Simulation summary

When CoAgSi2 [#31] is calculated with PET-OMat-S (machine-learned potential), the cell volume per atom is 15.2 Å^3/atom.
We ran WC on Sc2AlN3 [#12] (under uniaxial strain of -1.5% in the [100] direction) and found that its calculated bandgap energy is 0.35 eV.
When In2GaP2As [#156] is calculated with DFT-r2SCAN, the Debye temperature ΘD from the average sound velocity is 311.9 K.
When a sheet of GeSSe (on the lattice of SnSSe) is calculated with DFT-HSE06 (remark: doubtful), the E_vac − E_CBM is 6.00 eV.
We ran DFT (LDA) on PtZnSeTe [P4/mmm] and found that its N(E) within ~0.2 eV of EF is 0.355 states/eV per atom and its mean magnitude of the group velocity on the Fermi surface is 9.436 10⁵ m/s.
When MnTiO3 [#74] is calculated with DFT-PBEsol (remark: not the ground state), the net magnetization is 1.00 μ_B/atom.
When TaSn2ReS8 [#10] is calculated with PET-OMat-S (machine-learned potential) (remark: doubtful: it includes the strain energy of another functional's geometry), the enthalpy of formation is -0.46 eV atom⁻¹.
In the lab, unstrained ZnS (15-layer polytype, R3m) shows a volume of 19.85 Å³/atom (diffraction). We ran Stillinger-Weber (force field) on 15R-ZnS (under uniaxial strain of -3.6% in the [11-20] direction) and found that its cell volume per atom is 19.6 Å^3/atom.
When AlP (F-43m) is measured, a = 5.431 Å (cubic) and the density is 2.4 g/cm³ (cubic, 300 K). We ran DFT-PBEsol on B3 AlP and found that its lattice parameter a is 5.467 Å, its density is 2.355 g/cm³, its average nearest-neighbor distance is 2.367 Å, its minimum distance from Al to its nearest neighbors is 2.367 Å and its maximum distance from Al to its first-shell neighbors is 2.367 Å.
When Ni3Sn4 [#12] (under uniaxial strain of -0.5% in the [001] direction) is calculated with DFT-PBEsol, the maximum distance from Ni to its first-shell neighbors is 2.733 Å and the average Poisson strain is 0.166 %.
When Ba6Gd2Al4O15 [#5] is calculated with PBE+U, the cell volume per atom is 16.3 Å^3/atom.
When InGaAl2O6 [#164] is calculated with MACE-MPA-0 (machine-learned potential), the single-crystal elastic constant C44 is 118.6 GPa, the Poisson's ratio (Voigt–Reuss–Hill average) is 0.295, the speed of sound (longitudinal, polycrystalline) is 7.626 km/s, the transverse elastic wave velocity in the polycrystal is 4.114 km/s and the Debye temperature ΘD from the average sound velocity is 623.7 K.
We ran rev-vdW-DF2 on PaN [#186] and found that its N(E) within ~0.2 eV of EF is 1.286 states/eV per atom, its mean magnitude of the group velocity on the Fermi surface is 1.911 10⁵ m/s and its energy relative to the rock-salt phase is 564.4 meV/atom.
We ran DFT-r2SCAN on Ga2AlNAs2 [#156] and found that its density is 4.976 g/cm³, its average nearest-neighbor distance is 2.198 Å, its lattice parameter a is 3.713 Å, its lattice constant c is 9.231 Å and its average distance from the N site to its 4 nearest neighbors is 2.135 Å.
We ran PET-OMat-S (machine-learned potential) on MnGa2PbO6 [#187] (remark: without LO-TO splitting) and found that its ω_max(Γ) is 696 cm-1.
We ran PET-OMat-S (machine-learned potential) on InBN2 [R3m] (at 8 GPa) (remark: without LO-TO splitting) and found that its ω_max(Γ) is 1170 cm-1.
We ran DFT-r2SCAN on Li2LuInO4 [#119] and found that its enthalpy of formation is -2.55 eV atom⁻¹.
When AgTlI2 [#140] (+0.5% equibiaxial strain in (001)) is calculated with DFT-PBEsol, the strain energy is 0.163 meV/atom and the ⟨σ∥⟩ (tension positive) is 0.169 GPa.
When beta-Ge3N4 [#176] (-1.2% equibiaxial strain in (0001)) is calculated with DFT-PBEsol, the cell volume per atom is 12.3 Å^3/atom.
We ran PET-OMAD-S+D3(BJ) (machine-learned potential) on Mg5SSe2Te2 [#44] and found that its cell volume per atom is 27.0 Å^3/atom.
We ran DFT-PBEsol on ScInO2Se [P2/m] (at 15 GPa) and found that its maximum distance from Sc to its first-shell neighbors is 1.952 Å and its volume strain εV is -12.58 %.
As measured, PtGe (Pnma) has a formation enthalpy of -91 kJ/mol (by direct synthesis calorimetry). We ran DFT-PBE on orthorhombic PtGe and found that its enthalpy of formation is -0.42 eV atom⁻¹.
When Au3PTe4 [#121] (using the Cu3PTe4 cell parameters) is calculated with DFT-r2SCAN, the average nearest-neighbor distance is 2.501 Å and the average distance from the Au site to its 4 nearest neighbors is 2.589 Å.
When Ba2SnTiO6 [#225] (under uniaxial strain of -2% in the [110] direction) is calculated with PET-MAD-S 1.6 (machine-learned potential), the strain energy is 4.696 meV/atom and the uniaxial stress (+ tensile, − compressive) is -5.656 GPa.
Measurements on unstrained LaAl2Ge2 (P-3m1) find a = 4.297, c = 7.013 Å (powder, X-ray diffraction). When LaAl2Ge2 [#164] (-0.75% equibiaxial strain in (0001)) is calculated with DFT-PBEsol, the lattice parameter a is 4.242 Å, the lattice constant c is 6.995 Å, the density is 5.152 g/cm³, the average nearest-neighbor distance is 2.647 Å, the minimum distance from Al to its nearest neighbors is 2.536 Å and the maximum distance from Al to its first-shell neighbors is 2.572 Å.
Experiment gives unstrained HfRe2 (C14, P63/mmc) a = 5.254, c = 8.6 Å. We ran DFT-PBEsol on HfRe2 [P63/mmc] (+1.5% biaxial strain in the (0001) plane) and found that its lattice parameter a is 5.302 Å, its lattice constant c is 8.440 Å, its density is 17.81 g/cm³, its average nearest-neighbor distance is 2.725 Å, its minimum distance from Re to its nearest neighbors is 2.562 Å and its maximum distance from Re to its first-shell neighbors is 2.740 Å.
We ran r2SCAN+rVV10 on RbV2O5 [Pmmn] and found that its net magnetization is 0.12 μ_B/atom.
We ran MACE-MPA-0 (machine-learned potential) on BAlSb2 [P-4m2] (+2.4% uniaxial strain along [110], other dimensions held) (remark: without LO-TO splitting) and found that its ω_max(Γ) is 398 cm-1.
We ran TPSS on Mg2ZnO3 [#12] and found that its calculated bandgap energy is 2.92 eV.
When NaOH [#57] ((010) in-plane biaxial strain of +1.5%, no out-of-plane cell relaxation) is calculated with HSE06@PBE, the calculated min. direct gap is 5.075 eV.
When GaAl3As4 [#10] (+1% equibiaxial strain in (100)) is calculated with DFT-PBE, the cell volume per atom is 19.2 Å^3/atom.
When MnSbS2Br [C2/m] (spins alternating (001) planes) is calculated with DFT-HSE06, the calculated min. direct gap is 2.191 eV and the largest single-site spin moment (m_max) is 4.470 μ_B.